Simulation summary

| crystal | symmetry | system | lab value | functional | remark | result |
|---|---|---|---|---|---|---|
| ZrTiN2 | R-3m | Pb substituting for Ti, 1 in 7 | - | r²SCAN | - | a-axis length 3.202 Å; c-axis lattice parameter 15.38 Å; average distance from the dopant site to its 6 nearest neighbors 2.434 Å; relative change in mean atomic volume 5.160 % |
| rock-salt nickel(II) oxide | - | $\mathrm{F_{O}}$, 1 in 16 | - | GGA-PBEsol | doubtful: the cells may be in different spin or electronic states, so their differences needn't come from the stated change | a-axis length 4.136 Å; average distance from the dopant site to its 6 nearest neighbors 2.150 Å; relative change in mean atomic volume 3.115 % |
| Ga$_{2}$NAs | P3m1, trigonal | - | - | GGA-PBE | - | a-axis length 3.628 Å; c-axis lattice parameter 6.104 Å; density 5.451 g/cm3; average distance from each atom to its closest neighbor 2.118 Å; shortest nearest-neighbor distance 1.971 Å |
| In7GaAs8 | Pmm2 | N substituting for As (site 5 of 6), 1 in 16 | - | r²SCAN | - | a-axis length 4.236 Å; b 8.506 Å; c-axis lattice parameter 11.88 Å; average distance from the dopant site to its 4 nearest neighbors 2.186 Å; relative change in mean atomic volume -3.568 % |
| ordered Sn$_{0.375}$Si$_{0.625}$ | P1, triclinic | $\mathrm{Sb_{Si}}$ (site 4 of 5), 1 in 20 | - | GGA-PBEsol | - | a-axis length 4.145 Å; b 7.215 Å; c-axis lattice parameter 7.217 Å; average distance from the dopant site to its 4 nearest neighbors 2.759 Å; relative change in mean atomic volume 1.970 % |
| galena (lead(II) sulfide) | Fm$\bar{3}$m, cubic | - | a = 5.924 Å (200 K, diffraction), density 7.597 g/cm³ (galena, 298 K) | GGA-PBEsol | - | a-axis length 5.902 Å; density 7.731 g/cm3; average distance from each atom to its closest neighbor 2.951 Å; mean S–neighbor distance (6 nearest neighbors) 2.951 Å |
| Zr$_{2}$Ge$_{2}$PCl | P4mm, tetragonal | - | - | GGA-PBE | - | a-axis length 3.695 Å; c-axis lattice parameter 8.113 Å |
| Ti$_{2}$GaAs$_{3}$ | P$\bar{6}$m2, hexagonal | $\mathrm{Be_{Ga}}$, 1 in 4 | - | GGA-PBE | - | a-axis length 3.750 Å; c-axis lattice parameter 8.978 Å; average distance from the dopant site to its 6 nearest neighbors 2.567 Å; relative change in mean atomic volume -6.906 % |
| Ti$_{3}$NiSi$_{4}$ | Pm, monoclinic | $\mathrm{As_{Si}}$ (next to 2 Ni, 3 Si and 4 Ti), 12.5% As | - | GGA-PBE | - | a-axis length 5.066 Å; b 3.851 Å; c-axis lattice parameter 6.025 Å; average distance from the dopant site to its 9 nearest neighbors 2.609 Å; relative change in mean atomic volume 0.750 % |
| double perovskite Cs$_{2}$AgInF$_{6}$ | - | - | - | GGA-PBEsol | - | a-axis length 9.012 Å; density 5.467 g/cm3; average distance from each atom to its closest neighbor 2.342 Å; shortest nearest-neighbor distance 2.088 Å |
| Mg$_{2}$CdO$_{3}$ | C2/m, monoclinic | - | - | GGA-PBEsol | - | a-axis length 13.59 Å; b 3.096 Å; c-axis lattice parameter 6.262 Å; density 5.425 g/cm3; average distance from each atom to its closest neighbor 2.128 Å; conventional unit cell angle β 103.8 degrees |
| ordered W$_{0.75}$Mo$_{0.25}$Si$_{2}$ | C2/m, monoclinic | - | - | r²SCAN | - | a-axis length 9.032 Å; b 9.077 Å; c-axis lattice parameter 4.515 Å |
| C40 niobium disilicide | P6$_{2}$22, hexagonal | - | a = 4.8, c = 6.59 Å (C40), density 5.62 g/cm³ | GGA-PBEsol | - | a-axis length 4.772 Å; c-axis lattice parameter 6.571 Å; density 5.731 g/cm3; average distance from each atom to its closest neighbor 2.572 Å; shortest nearest-neighbor distance 2.557 Å |
| tungsten mononitride (WN) | - | (11$\bar{2}$0) surface slab, about 7 Å thick | - | GGA-PBE | - | a-axis length 2.905 Å; b 4.969 Å; average distance from each atom to its closest neighbor 2.140 Å; geometric thickness (center to center of the outermost atoms) 5.588 Å |
| HfZr4CN4 | R3m | P substituting for N (site 4 of 4), 8.33% P | - | GGA-PBEsol | - | a-axis length 3.263 Å; c-axis lattice parameter 40.00 Å; average distance from the dopant site to its 6 nearest neighbors 2.469 Å; relative change in mean atomic volume 3.282 % |
| RuCuAl4 | I422 | - | - | GGA-PBEsol | - | a-axis length 5.943 Å; c-axis lattice parameter 5.120 Å |